{"formula": "BN", "sg": "P-6m2, no. 187", "case": "substitutional S on the N site (site 1 of 2), substituted fraction x = 1/18", "xc": "HSEsol", "remark": "doubtful: the cell's symmetry or starting geometry may have kept it from a lower structure", "calculated widest band gap in the vicinity of the Fermi level [eV]": 4.462, "calculated HOMO-LUMO gap [eV]": 0.000, "largest on-site spin moment [Bohr magnetons]": 0.097, "observed": "undoped BN (P-6m2): optical gap 6.04 eV (deep-UV cryogenic micro-photoluminescence of the exciton)"}
{"formula": "Ga3Al3As5Sb", "sg": "P3m1, no. 156", "case": "neutral As antisite on the Sb site, cell size N_atoms = 48", "xc": "r²SCAN", "calculated widest band gap in the vicinity of the Fermi level [eV]": 0.536, "calculated HOMO-LUMO gap [eV]": 0.536}
{"formula": "ordered MoSSe0.5Te0.5", "sg": "P3m1, no. 156", "xc": "B3LYP", "calculated widest band gap in the vicinity of the Fermi level [eV]": 1.292, "calculated HOMO-LUMO gap [eV]": 1.292}
{"formula": "ordered Mg0.5Zn0.5O", "sg": "P3m1, no. 156", "case": "neutral O vacancy (site 5 of 6), cell size N_atoms = 48", "xc": "PBE0", "calculated widest band gap in the vicinity of the Fermi level [eV]": 2.430, "calculated HOMO-LUMO gap [eV]": 2.430, "observed": "Mg0.5Zn0.5O (alloy, P63mc): band gap 4.5 eV (film)"}